{"formula": "Ca2MgO3", "sg": "Immm", "xc": "HSE06 hybrid DFT", "calculated energy gap [eV]": 5.84}
{"formula": "ordered AlP0.5Sb0.5", "sg": "R3m", "case": "under an applied pressure of 4 GPa", "xc": "rSCAN", "calculated energy gap [eV]": 0.45}
{"formula": "MgTe", "sg": "R-3m", "case": "biaxially strained by +1% in the (0001) plane, cell otherwise fixed", "measured": "unstrained MgTe (phase not stated): band gap 3.49 eV", "xc": "HSE06+D3(BJ)", "calculated energy gap [eV]": 2.48}
{"formula": "linzhiite (FeSi2)", "measured": "FeSi2 (orthorhombic β, Cmce): band gap 0.85 eV (298 K, direct)", "xc": "PBEsol+DMFT", "calculated energy gap [eV]": 0.00}
{"formula": "Na3IF2", "sg": "P-3m1", "xc": "DFT (PBEsol)", "calculated energy gap [eV]": 1.03}
{"formula": "Al", "sg": "I4/mmm", "measured": "Al (Fm-3m): band gap 0 eV (a metal, no gap)", "xc": "DFT-LDA", "calculated energy gap [eV]": 0.00}
{"formula": "GaAl2N3", "sg": "P3m1", "measured": "GaAl2N3 (alloy, P63mc): band gap 4.87 eV (film, optical transmittance and reflectance)", "xc": "DFT-LDA", "calculated energy gap [eV]": 3.02}
{"formula": "LaCu2Zn2", "sg": "I4/mmm", "xc": "HSE06 hybrid DFT", "calculated energy gap [eV]": 0.00}